Calculated properties

Ba2FeWO6 double perovskite (Fm-3m, no. 225) by PBEsol => volume per atom 13.2 Å3/atom [measured: volume = 13.46 Å³/atom (diffraction)]
LaY2LuO6 (Pm), +2.25% shear strain between [001] and [010] by PBEsol => average electron effective mass 1.13 m_0